First-principles data

## Cs2ZnSiTe4 in C2
DFT (r2SCAN) results
D_calc: 4.38 g cm⁻³
signed distance to the hull of all other phases (positive above): -8 meV/atom
cohesive energy: 2.87 eV per atom

## tetragonal zinc diphosphide
hybrid DFT (HSE06) results
computed lowest direct bandgap: 2.27 eV
expt.: smallest direct gap 2.46 eV (at an unstated temperature)

## HfAuSn intermetallic in No. 186
DFT (r2SCAN) results
majority-minus-minority spin polarisation of the current: 0.0 %

## rubidium silver gold hydride Rb2AgAuH6 in No. 139
DFT (r2SCAN) results
D_calc: 4.95 g cm⁻³
signed distance to the hull of all other phases (positive above): 7 meV/atom
cohesive energy: 2.34 eV per atom

## ordered K0.5NaLi0.5SO4 in No. 143
DFT (r2SCAN) results
D_calc: 2.69 g cm⁻³
signed distance to the hull of all other phases (positive above): 10 meV/atom
cohesive energy: 4.38 eV per atom

## rhodium antimonide Rh3Sb in No. 221
DFT (r2SCAN) results
ΔHf: -0.27 eV per atom

## ordered In0.5Ga0.5Se in No. 186
r2SCAN+rVV10 results
D_calc: 5.30 g cm⁻³
signed distance to the hull of all other phases (positive above): 29 meV/atom
cohesive energy: 3.41 eV per atom

## hexagonal lanthanum oxysulphide, temperature: 300
Boltzmann equation in PET-MAD, on a structure that the potential relaxed and DFT didn't results
direction-averaged lattice thermal conductivity at 300 K from the phonon BTE with a machine-learning interatomic potential: 9.27 W/m·K
κL along the highest-κL direction (BTE, MLIP, 300 K): 9.87 W/m·K
MLIP-BTE phonon thermal conductivity at 300 K, minimised over all directions: 8.08 W/m·K
ratio of κL along the most conductive direction to that along the least conductive at 300 K (Boltzmann transport, ML interatomic potential): 1.22
directionally averaged lattice thermal conductivity κL of the isotopically pure crystal at 300 K from the phonon BTE with an ML potential: 9.30 W/m·K
average phonon linewidth as a percentage of frequency at 300 K from a BTE calculation with a machine learning potential (MLP): 1.8 %
expt.: thermal conductivity 0.05 W/(cm K), or 5 W/(m K) (hexagonal, single crystal)

## radium palladium phosphide RaPd2P in No. 129
r2SCAN+rVV10 results
D_calc: 8.23 g cm⁻³
signed distance to the hull of all other phases (positive above): 43 meV/atom
cohesive energy: 4.34 eV per atom
DOS at EF: 0.30 per eV per atom

## NbSeS3 in No. 2
r2SCAN+rVV10 results
effective mass of electrons: 0.72 m0

## ScGaAl2 intermetallic in No. 123
DFT (r2SCAN) results
phonon-limited resistivity at 300 K along the most conductive direction (r2SCAN): 7.22 uOhm cm
resistivity anisotropy ρ_max/ρ_min (r2SCAN): 1.12
resistivity due to phonon scattering at 77 K, calculated with Ziman's formula: 0.79 uOhm cm
phonon-limited temperature coefficient of resistivity α (r2SCAN, 300 K): 0.39 % per K
Drude momentum relaxation time at T = 300 K calculated with r²SCAN: 17.3 fs
r2SCAN plasma frequency: 6.02 eV

## SrMg5 intermetallic in No. 191
DFT (r2SCAN) results
volume: 27.9 Å^3/atom

## calcium cobalt gallium oxide Ca3CoGaO6 in No. 167
DFT (r2SCAN) results
volume: 11.2 Å^3/atom

## rhenium carbide Re2C in No. 194
DFT (r2SCAN) results
net magnetic moment μ: 0.00 Bohr magnetons per atom

## Ti2Se2S in No. 71
DFT (r2SCAN) results
remark: the magnetic order is undecided
net magnetic moment μ: 0.00 Bohr magnetons per atom

## BaAuSi in P213
DFT (r2SCAN) results
D_calc: 7.57 g cm⁻³
signed distance to the hull of all other phases (positive above): 13 meV/atom
cohesive energy: 4.07 eV per atom
DOS at EF: 0.34 per eV per atom

## cesium nickel sulfide Cs2Ni3S4 in No. 69
DFT (r2SCAN) results
ΔHf: -0.90 eV per atom

## LiZn2Ga intermetallic in No. 225
DFT (r2SCAN) results
width of the spectral range with hyperbolic behavior: 0.00 eV
C* value in CIELAB colour space: 8
CIELAB L*: 88
a*: -2
b* color value (+ yellow, − blue): -8
minimum plasma frequency over polarization directions: 7.44 eV

## Na2Cr2O7 in C2/m, no spin
DFT (r2SCAN) results
D_calc: 2.71 g cm⁻³
cohesive energy: 4.59 eV per atom
expt.: Na2Cr2O7 (P-1): density 2.52 g/cm³ (286 K), cohesive energy 4730.6 kJ/mol (enthalpy of atomisation at 298.15 K)

## silver iridium bromide Ag2IrBr6 in No. 162
vdW-DF3-opt2 results
D_calc: 6.15 g cm⁻³
signed distance to the hull of all other phases (positive above): 0 meV/atom
DOS at EF: 0.85 per eV per atom

## Ge7Sb2Se10 in No. 8
rev-vdW-DF2 results
D_calc: 5.60 g cm⁻³

## double perovskite strontium magnesium tungstate in No. 87
hybrid DFT (HSE06) results
computed lowest direct bandgap: 4.58 eV
D_calc: 6.45 g cm⁻³
signed distance to the hull of all other phases (positive above): -46 meV/atom
expt.: optical gap 3.6 eV (onset of absorption, approximate)

## ZrRhBi intermetallic in No. 216
r2SCAN+rVV10 results
ΔHf: -0.84 eV per atom

## ordered Ge0.25Si0.75O2 in No. 5
DFT (r2SCAN) results
D_calc: 2.75 g cm⁻³
signed distance to the hull of all other phases (positive above): 29 meV/atom
cohesive energy: 6.08 eV per atom

## β-niobium monohydride
DFT (r2SCAN) results
ΔHf: -0.28 eV per atom

## Tl3OCl in R-3
hybrid DFT (HSE06) results
computed VBM–CBM gap: 1.68 eV

## LiNO3 in R-3c
r2SCAN+rVV10 results
D_calc: 2.49 g cm⁻³
signed distance to the hull of all other phases (positive above): -278 meV/atom
cohesive energy: 4.08 eV per atom
expt.: density 2.38 g/cm³ (hexagonal)

## Li3MgPd2Si2 in P-4m2
DFT (r2SCAN) results
photon-energy span of the optically clear window above the lowest-lying plasmon mode: 0.00 eV
width of the spectral range with hyperbolic behavior: 0.00 eV
C* value in CIELAB colour space: 75
CIELAB L*: 88
a*: -6
b* color value (+ yellow, − blue): 75

## Bi2O2Se in I4/mmm
r2SCAN+D4 results
D_calc: 9.55 g cm⁻³
signed distance to the hull of all other phases (positive above): -61 meV/atom

## KSr2SbS4 in No. 8
r2SCAN+rVV10 results
volume: 27.8 Å^3/atom

## PrAcO2Te in P4/nmm
DFT (r2SCAN) results
ΔHf: -3.20 eV per atom

## Ba2PbTeO6 in R-3
hybrid DFT (HSE06) results
ΔHf: -1.92 eV per atom